Calculated properties

crystal  symmetry  method  remark  formation energy per atom [eV atom⁻¹]  expt.
Rh₄LaMg  F4̄3m  r2SCAN  -  -0.5  -
VSe4  P4/mcc  r2SCAN  -  -0.4  -
HfGeS₂  R3̄m  SOGGA  -  -1.0  -
RuMoNb₂  Fm3̄m  PBEsol  -  -0.2  -
Zr4NiGa  I422  WC  doubtful: it includes the strain energy of another functional's geometry  -0.4  -
Pt₅TiP  P4/mmm  r2SCAN+rVV10  -  -0.7  -
In5GaN6  P31m  HSE06  -  0.0  -
TlAgTe  Pnma  r2SCAN  -  -0.3  formation enthalpy -63.59 kJ/mol (298 K, EMF)
Zn₂Si  Immm  HSE06  -  0.3  -
Cd2Zn4Se3Te3  P3m1  r2SCAN  -  -0.6  -
RbICl  P1̄  rev-vdW-DF2  -  -1.5  -
AlGaSc₂N₄  P4mm  HSE06  -  -1.3  -
SnAg₂CaSe₄  I4̄  LDA  -  -0.6  -
AuLa₂Sr  P4mm  SG4  -  -0.3  -
Pt₃S₂SeOTe₂  Cm  optPBE-vdW  -  -0.4  -
Cu₄SrSb₂  R3̄m  HSE06  -  -0.4  -
ordered HgS₀.₅Se₀.₅  P3m1  vdW-DF2  -  -0.2  -
SnPt₄Si₃S₄  P1  PET-MAD-S 1.6 (machine-learned potential)  -  -0.8  -
Ti3Ta3C2N4  P3m1  r2SCAN+SOC  -  -1.3  -
Sn₂InSb  R3m  BEEF-vdW  doubtful: it includes the strain energy of another functional's geometry  0.1  -
YPt2Cu  I4/mmm  HSE06  doubtful: it includes the strain energy of another functional's geometry  -0.9  -
AlCa₃N₃  P4/mmm  PET-MAD-S 1.6 (machine-learned potential)  -  -1.0  -
LaCsSTe  R3m  PET-MAD-S 1.6 (machine-learned potential)  -  -2.0  -
W3Te2S4  P1  rev-vdW-DF2  doubtful: it includes the strain energy of another functional's geometry  -0.6  -